DFT results

A sheet of Bi3SbTe6 (-3% biaxial strain in its plane) was studied in PBEsol, where its average nearest-neighbor distance equals 3.013 Å, its vertical height h between the lowest and highest atoms equals 7.725 Å, its distance from bismuth to the closest atom in its first coordination shell equals 2.992 Å and its longest center-to-vertex distance in the Bi coordination polyhedron equals 3.227 Å.
Within BLYP, Ca2 Fe1 Ni1 O6 (P4/mmm) is found to have a density of states within about 0.2 eV of the Fermi energy of 0.454 states/eV per atom, a near-EF spin polarization of -36.01 % and a largest local spin magnetic moment μ_spin of 2.594 μ_B.
Al1 O6 Y3 (Cm) was studied in r²SCAN+D3(BJ)-ATM, where its conduction-band effective mass equals 0.52 m0.
Ti₄AlN₃ MAX phase (ε_biax = +2% in the (0001) plane) was studied in GFN1-xTB (tight binding), where its lowest ω_opt(Γ) (< 0 if imaginary) equals 58.54 cm⁻¹.
Ag1 Cl2 Na1 (P4/mmm) was studied in PBEsol, where its cell length a equals 3.893 Å, its length of lattice vector c equals 5.489 Å, its ρ_calc equals 4.026 g/cm3 and its average nearest-neighbor distance equals 2.745 Å.
Ge1 O8 Si3 (C2) (ε_biax = +2.4% in the (001) plane) was studied in r2SCAN, where its cell length a equals 7.238 Å, its unit-cell edge length b equals 7.232 Å, its length of lattice vector c equals 6.961 Å, its ρ_calc equals 2.597 g/cm3, its average nearest-neighbor distance equals 1.625 Å and its distance from oxygen to the closest atom in its first coordination shell equals 1.611 Å.
Au1 Li1 Nb1 Zr1 (Pmm2) was studied in LDA, where its cell volume per atom equals 16.9 Å³ per atom.
Within GW (G0W0@PBE), zincblende SnC (F4̄3m) (8 GPa) is found to have a calculated minimum vertical band gap of 1.429 eV.
wurtzite MgTe ((0001) biaxial strain, ε∥ = +1%, ε⊥ = 0) was studied in HSE06, where its calculated energy band gap equals 3.01 eV. Measurements on unstrained MgTe (β, wurtzite, P63mc) find a band gap of 3.49 eV (direct).
Within optB88-vdW, In2 S4 Zn1 (P6₃mc) is found to have a cell volume per atom of 23.9 Å³ per atom. Experimentally, it has a volume of 22.63 Å³/atom (diffraction).
O6 Pb1 Sn1 Y2 (R32) was studied in PBE (remark: doubtful: it includes the strain energy of another functional's geometry), where its E_form equals -2.21 eV per atom.
Within PBEsol, As1 In2 P1 (P3m1) is found to have a cell volume per atom of 26.8 Å³ per atom.
Within PET-MAD-S 1.6 (machine-learned potential), Sc2YN3 (I4/mmm) (on the lattice of Sc2InN3) is found to have a lowest ω_opt(Γ) (< 0 if imaginary) of 184.1 cm⁻¹.
Al1 Ga1 In2 O6 (Cm) was studied in PBE (remark: doubtful), where its hole effective mass (harmonic mean over directions) equals 4.648 m0.
Within MACE-MPA-0 (machine-learned potential), Cu2 Se1 Te1 (P3m1) is found to have an E_form of -0.08 eV per atom.
Within PET-OMAD-S (machine-learned potential), Mg1 O8 Zn7 (P3m1) (ε_biax = -2% in the (0001) plane) is found to have a cell volume per atom of 11.6 Å³ per atom.
Cd1 S2 Zn1 (R3m) (-0.8% [0001] uniaxial strain) was studied in r2SCAN, where its hole effective mass (harmonic mean over directions) equals 0.402 m0, its strain energy equals 0.518 meV per atom and its longitudinal stress in uniaxial tension (+) or compression (−) equals -0.818 GPa.
Within PBEsol, Hf2 Ni1 (I4/mcm) is found to have a cell volume per atom of 17.3 Å³ per atom. Experiment gives Hf2 Ni1 (I4/mcm) a volume of 17.95 Å³/atom (diffraction).
Mg1 Se1 Te1 Zn1 (Pmm2) ((001) biaxial strain, ε∥ = +1.5%, ε⊥ = 0) was studied in PBEsol, where its lowest ω_opt(Γ) (< 0 if imaginary) equals 57.98 cm⁻¹.
K1 Mn1 S2 (C2/c) was studied in HSEsol, where its largest local spin magnetic moment μ_spin equals 2.082 μ_B.
Within HSE06, Ge3 S1 Se3 Sn1 (Pm) is found to have a calculated energy band gap of 1.16 eV.
Within PBEsol, Pt3Hg (Pm-3m) (+0.8% biaxial strain in the (111) plane) is found to have a density of states within about 0.2 eV of the Fermi energy of 0.988 states/eV per atom, an average Fermi velocity of 3.846 10⁵ m/s, a strain energy of 1.188 meV per atom and an average in-plane stress (tensile positive) of 1.532 GPa.
Within PBE+U, EuMn2Zn10 (Cmcm) is found to have an E_form of -0.07 eV per atom.
A sheet of CdI2 (-3% biaxial strain in its plane) was studied in PBEsol+D3, where its lowest ω_opt(Γ) (< 0 if imaginary) equals 57.32 cm⁻¹.
Zr3N4 (Fd-3m) was studied in LDA, where its conduction-band effective mass equals 0.24 m0.
Mg1 O6 Si1 Sn1 Zn1 (R3) was studied in MACE-MPA-0 (machine-learned potential), where its lowest ω_opt(Γ) (< 0 if imaginary) equals 131.5 cm⁻¹.
Within PBEsol, Be4 Cd1 S1 Se4 (Imm2) (remark: doubtful) is found to have a conduction-band effective mass of 0.42 m0.
As1 Ga6 N5 (P31m) was studied in MACE-MPA-0+D3(BJ) (machine-learned potential), where its cell volume per atom equals 13.0 Å³ per atom.
Within PBE, Ru2FeSn (Fm-3m) is found to have an E_form of 0.07 eV per atom.
Within HSE06, Tl2PbSnICl5 (Pmmm) (on the lattice of Cs2PbSnICl5) is found to have a calculated energy band gap of 1.92 eV.
As1 Bi1 K2 S6 Sn1 (P3) was studied in LDA, where its conduction-band effective mass equals 0.65 m0.
Within PBEsol, Ca1 O6 Sn2 Sr1 (P4/mmm) is found to have a cell length a of 5.719 Å, a length of lattice vector c of 4.042 Å, a ρ_calc of 5.791 g/cm3 and an average nearest-neighbor distance of 2.188 Å.